{"formula": "HfZrO4", "sg": "I-4m2", "case": "at 5 GPa", "xc": "HSE06", "calculated lowest direct bandgap [eV]": 5.787}
{"formula": "trigonal CaAg2Se2", "sg": "P-3m1", "xc": "HSE06", "calculated lowest direct bandgap [eV]": 1.533}
{"formula": "HfTi2GeO8", "sg": "Cmmm", "case": "on the lattice of HfSn2GeO8", "xc": "HSE06", "calculated lowest direct bandgap [eV]": 3.260}
{"formula": "rhombohedral KScC2O6", "sg": "R-3", "xc": "HSE06", "calculated lowest direct bandgap [eV]": 5.825}
{"formula": "hexagonal zinc monosulfide", "sg": "P63mc", "case": "ε_[1-100] = -0.5%, uniaxial", "xc": "HSE06", "calculated lowest direct bandgap [eV]": 3.275, "strain-induced change in total energy [meV atom⁻¹]": 0.151, "applied uniaxial stress (σ > 0 for tension) [GPa]": -0.490, "experimental value": "unstrained ZnS (zincblende, F-43m): band gap = 3.54 eV (300 K, direct)"}
{"formula": "tetragonal Ba4PBiO", "sg": "I4mm", "case": "sheared by +0.75% between the [100] and [001] axes", "xc": "rSCAN", "calculated lowest direct bandgap [eV]": 0.821}
{"formula": "monoclinic CaNbSbO6", "sg": "Cm", "xc": "r2SCAN", "calculated lowest direct bandgap [eV]": 3.530}
{"formula": "rock-salt indium mononitride", "sg": "Fm-3m", "case": "sheared by +2.25% between the [110] and [001] axes", "xc": "HSE12+SOC", "calculated lowest direct bandgap [eV]": 2.289, "strain-induced change in total energy [meV atom⁻¹]": 2.804, "stress in shear [GPa]": 3.228, "experimental value": "unstrained InN (P63mc): band gap = 0.7 eV (photoluminescence)"}